Simulation summary

Calculations on BaZnSi3 [I4mm] (on the lattice of BaZnAl3) with r2SCAN+SOC yield a DOS near E_F (about ±0.2 eV) of 0.404 states/eV per atom.

With LDA (VWN), we obtain for tantalum monoxide [#129] a DOS near E_F (about ±0.2 eV) of 0.601 states/eV per atom and a mean carrier speed at the Fermi energy of 4.274 10⁵ m/s.

With DFT (PBEsol), we obtain for Be2Al2Si2P5N [#1] (-1.2% axial strain in the [100] direction) a lowest optical-branch frequency at the BZ center (negative for an imaginary mode) of 116.1 cm⁻¹.

Calculations on the sodium cadmium chloride Na3Cd2Cl7 [#139] with DFT (r2SCAN) yield a volumetric mass density of 2.777 g/cc, a mean NN distance of 2.656 Å, an a-axis lattice constant of 5.201 Å, a c-axis lattice parameter of 23.96 Å and an average first-shell bond length around the Na site of 3.468 Å.

Calculations on HfTi2 intermetallic [#189] (with the lattice vectors of HfZr2) with hybrid DFT (HSE06) yield a calculated band gap E_g of 0.0 eV.

With SCAN+rVV10, we obtain for SnB2O3Br2 [#157] a volume of 16 Å3/atom.

Calculations on CdMg2STe2 [#21] with DFT (r2SCAN) (remark: without LO-TO splitting) yield a highest-frequency Γ mode without LO–TO splitting of 307 cm⁻¹.

Calculations on LiLaSTe [#156] with hybrid DFT (HSE06) yield a calculated band gap E_g of 2.9 eV.

With PET-OMat-S (machine-learned potential), we obtain for ZrRuZn intermetallic [#189] a lowest optical-branch frequency at the BZ center (negative for an imaginary mode) of 79.19 cm⁻¹.

With PBEsol+D3(BJ), we obtain for AcScTeO6 [#149] (-2% axial strain in the [0001] direction) (remark: without LO-TO splitting) a highest-frequency Γ mode without LO–TO splitting of 691 cm⁻¹.

With DFT (PBEsol), we obtain for AuIn2Ga intermetallic [#160] an orientation-averaged ρλ product of 10.90 10⁻¹⁶ Ω m², a (ρλ)_ab of 11.49 10⁻¹⁶ Ω m², a product of resistivity and electron mean free path along the c direction of 9.890 10⁻¹⁶ Ω m², a VRH Poisson's ratio of 0.419, a polycrystalline longitudinal sound velocity of 2.833 km/s and an aggregate shear-wave velocity V_S of 1.058 km/s.

Calculations on Ir2CuZn5 intermetallic [#139] with MACE-MPA-0 (machine-learned potential) yield a lowest optical-branch frequency at the BZ center (negative for an imaginary mode) of 55.50 cm⁻¹.

With DFT (PBEsol), we obtain for AgAuIn2 [Amm2] (remark: doubtful) a mean carrier speed at the Fermi energy of 11.42 10⁵ m/s.

With DFT (PBEsol), we obtain for ZnAlPSe [#160] (remark: doubtful) an average electron effective mass of 0.14 m0.

Calculations on HgSiF6 [R-3] with DFT (r2SCAN) yield a harmonic mean of the directional hole effective masses of 2.660 m0, a polycrystalline shear modulus in the Voigt-Reuss-Hill approximation of 15.46 GPa, a modulus of elasticity (Hill average) of 39.98 GPa, a stiffness matrix element C11 of 53.37 GPa and a stiffness matrix element C12 of 11.19 GPa.

With DFT (r2SCAN), we obtain for YLuZr intermetallic [#156] a volume of 28 Å3/atom.

With DFT (PBEsol), we obtain for LaPdGa intermetallic [#187] a formation enthalpy of -0.8 eV atom⁻¹.

With PET-OMat-S (machine-learned potential), we obtain for Ta4ZrRh [P4/mmm] (remark: without LO-TO splitting) a highest-frequency Γ mode without LO–TO splitting of 183 cm⁻¹.

With DFT (r2SCAN), we obtain for AgGeSiAs2P [#1] a volume of 22 Å3/atom.

With hybrid DFT (HSE06), we obtain for vacancy-ordered double perovskite cesium hafnium bromide [#225] a formation enthalpy of -1.9 eV atom⁻¹. Experiment gives it a formation enthalpy of -1793 kJ/mol (298 K).

Calculations on Cs2SiP2 [#72] with MACE-MPA-0 (machine-learned potential) yield a formation enthalpy of -0.5 eV atom⁻¹.

Calculations on the lithium aluminum phosphide Li3AlP2 [#72] with DFT (r2SCAN) yield an average electron effective mass of 0.68 m0.

With HSE06+BSE, we obtain for Cs3Br2I [#164] (with the lattice vectors of Cs3Cl2I) a n(589 nm) with excitonic effects of 1.868.

Calculations on beta-copper(I) tetraiodomercurate(II) [#121] (+3% strain along the [001] axis, no transverse cell relaxation) with RS-DDH yield a calculated band gap E_g of 2.0 eV. As measured, Cu2HgI4 (I-42m) has a band gap of 1.96 eV (film, optical measurement).

Calculations on the barium strontium calcium oxide BaSr2Ca2O5 [#12] with hybrid DFT (HSE06) yield a volume of 17 Å3/atom.

With hybrid DFT (HSE06), we obtain for MgWRh2 intermetallic [#123] (biaxial ε_∥ = +4.5%, (100) plane) a calculated band gap E_g of 0.0 eV.

With DFT (r2SCAN), we obtain for Zn5STe4 [#82] an average electron effective mass of 0.12 m0.

Calculations on the cerium iron germanide CeFeGe3 [#107] (pressure: 5 GPa) with DFT (r2SCAN) yield a volume of 17 Å3/atom.

Calculations on LiZrPdGa intermetallic [#216] with r2SCAN0 yield a calculated band gap E_g of 1.9 eV.

Calculations on Cd4S3Se [#139] (-1% axial strain in the [100] direction) with r2SCAN-L yield a volume of 21 Å3/atom.

With OFR2, we obtain for PbTiAlSnO6 [#6] a volume of 12 Å3/atom.

With vdW-DF2, we obtain for Sr2SiS4 [P21/m] a calculated band gap E_g of 3.0 eV. Measurements on Sr2SiS4 (P21/m) find an optical gap of 4.35 eV (roughly, the onset of absorption, at an unstated temperature, by diffuse reflectance, on a powder).